| Crystal | Space group | experiment | Method | Result |
|---|---|---|---|---|
| AgVO2F2 | P21/m | - | DFT-r2SCAN | density 4.84 g cm⁻³ |
| hexagonal Sn<sub>3</sub>PtRh<sub>2</sub>Y<sub>3</sub> | P-62m | - | DFT-r2SCAN | absorptive part of the interband relative permittivity at 3 eV 15; absorptive part of the interband relative permittivity at 5 eV 8.6 |
| tetragonal SbICl<sub>8</sub> | P4<sub>1</sub> | volume 29.48 Å³/atom (diffraction) | r2SCAN+rVV10 | mean atomic volume 28.6 Å3/atom |
| monoclinic C<sub>6</sub>H<sub>5</sub>NO<sub>2</sub>S<sub>3</sub> | P2<sub>1</sub>/c | volume 12.37 Å³/atom (150 K, diffraction) | r2SCAN+rVV10 | mean atomic volume 11.9 Å3/atom |
| Ra(OH)Cl | Pnma | - | DFT-HSE06 | computed min. direct gap 6.17 eV; computed band-gap energy (incl. SOC) 6.06 eV; computed lowest direct bandgap including spin-orbit interaction 6.06 eV |
| monoclinic BiAgKCl<sub>5</sub> | C2/c | - | r2SCAN + spin-orbit coupling | spin splitting ΔE<sub>VB</sub> 0.00 meV; spin-splitting parameter α of the valence band 0.00 eV Å; conduction-band spin splitting Δ<sub>c</sub> 0.00 meV; CB spin-splitting coefficient α 0.00 eV Å |
| Rb2UF6 | Cmcm, No. 63 | - | DFT-HSE06 | computed electronic band gap 3.43 eV |
| Tl5FeCl8 | F-43m | - | r2SCAN+U+rVV10 | d<sub>NN</sub>(Fe–Cl) 2.21 Å; d<sub>NN</sub>(Tl–Cl) 2.97 Å |